First-principles data

| compound | symmetry | case | method | remark | result | measured |
|---|---|---|---|---|---|---|
| Ni2NbIn(331) surface | Fm-3m | no spin | r²SCAN | - | work function 4.51 eV | - |
| KAg2TaSe4 | Ama2 | - | r²SCAN+rVV10 | - | net moment 0.00 μB per atom | - |
| Ti5VC3 | C2/m | - | r²SCAN | - | volume 12.8 Å³ per atom | - |
| CdIn4Sb4Se | R3m | - | r²SCAN+rVV10 | - | shear modulus 21 GPa; Young's modulus 54 GPa | - |
| Ga2TeS2 | I41md | - | derived from HSE06, and from the study of self-trapping (r²SCAN, with the carrier's self-interaction removed), with any spin-orbit correction | - | calculated band gap, with any spin-orbit shift, less the depth of the self-trapped hole's level 2.61 eV | - |
| Cu6Zn3Sn3Se4S8 | Cm | - | HSE | - | volume 21.2 Å³ per atom | - |
| Ho4OsTe | P21/m | - | r²SCAN+rVV10 | - | volume 25.7 Å³ per atom | - |
| Y4Pt3 | I-43d | - | GGA-PBEsol | - | energy of formation -1.04 eV per atom | - |
| ScHI2 | P63/mmc | - | HSE | - | calculated least direct gap 3.12 eV; calculated band gap with spin-orbit coupling 2.63 eV | - |
| SmZrF7 | P21 | - | r²SCAN | 4f moments left out | net moment 0.00 μB per atom | - |
| BaSi4O9(10-11) surface | P-6c2 | - | r²SCAN | perhaps lowered by a distortion | surface energy 1.56 J/m² | - |
| SrAl2O4 | Pnma | - | HSE | - | calculated band gap 6.27 eV | SrAl2O4 (P21): band gap 6.5 eV |
| β-SbBr3 | - | - | HSE06+D3 | - | calculated least direct gap 3.92 eV; calculated band gap with spin-orbit coupling 3.68 eV; density 4.69 g/cm³; energy above competing phases 8 meV/atom | SbBr3 (phase not stated): density 4.35 g/cm³ (298 K) |
| ordered In0.125Ga0.875As | F-43m | Li_{i} | the study of a defect (r²SCAN, against HSE06's band edges) | - | defect's formation energy in mid-gap, under the growth that favours it 0.36 eV; interstitial's formation energy in mid-gap, from its element -0.56 eV | - |
| KNaS3 | Cmc21 | - | r²SCAN+rVV10 | - | shear modulus 11 GPa; Young's modulus 28 GPa | - |
| NaMnF4 | P21/c | - | r²SCAN | - | volume 12.7 Å³ per atom | volume 12.78 Å³/atom (diffraction) |
| Ag2SnTe3 | Imm2 | - | r²SCAN+rVV10 | - | volume 32.9 Å³ per atom | - |
| Ca7PbTi8O24(211) surface | I-4m2 | - | r²SCAN | - | surface energy 1.19 J/m² | - |
| ZnAl2S4 | I-4 | - | G0W0@r²SCAN (with r²SCAN's spin-orbit coupling added) | - | calculated least direct gap by G0W0 with spin-orbit coupling 4.96 eV; calculated excess of the least direct gap over the band gap by G0W0 with spin-orbit coupling 0.00 eV | - |
| AgZn3InS5 | P1 | Mg_{i} | the study of a defect (r²SCAN, against HSE06's band edges) | - | defect's formation energy in mid-gap, under the growth that favours it 2.20 eV; interstitial's formation energy in mid-gap, from its element -0.51 eV | - |
| Hf3Si2 | P4/mbm | - | GGA-PBEsol | - | volume 17.6 Å³ per atom | - |
| Fe5CoAl6(12-2) surface | P2/m | - | r²SCAN | - | surface energy 1.89 J/m² | - |
| Mg2Ag5Al | P4/mmm | neutral Va_{Mg}, Mg-rich | r²SCAN | - | defect formation energy 0.79 eV | - |
| TiRh4Be3 | P4/mmm | - | r²SCAN | - | density 8.69 g/cm³; energy above competing phases -13 meV/atom; cohesive energy 5.50 eV/atom; states at Fermi level 0.29 per eV per atom | - |
| MgSb4Se7 | C2/m | - | r²SCAN+rVV10 | - | density 5.48 g/cm³; energy above competing phases 13 meV/atom; cohesive energy 3.13 eV/atom | - |
| MgO | - | - | r²SCAN0 | - | net moment 0.00 μB per atom | - |
| perovskite GdMnO3 | - | - | r²SCAN+U | - | shear modulus 75 GPa; Young's modulus 196 GPa | - |
| CaIr2P2 | P3221 | - | r²SCAN+rVV10 | - | energy of formation -1.01 eV per atom | - |
| As4S4 | C2/c | - | G0W0@r²SCAN (with r²SCAN's spin-orbit coupling added) | - | calculated least direct gap by G0W0 with spin-orbit coupling 3.03 eV; calculated excess of the least direct gap over the band gap by G0W0 with spin-orbit coupling 0.15 eV | - |
| HfNb2C3 | P-3m1 | - | RPA on RPBE's orbitals, for r²SCAN+rVV10's lowest face | - | surface energy by the RPA 1.96 J/m² | - |
| BaNiIr2 | R3m | - | r²SCAN | - | bulk modulus 102 GPa | - |
| Sc6IrO12 | R-3 | - | r²SCAN | the magnetic order is undecided | largest atomic moment 1.20 μB; magnetisation 0.16 T; lead of parallel spins over the best other order -5 meV per magnetic atom | - |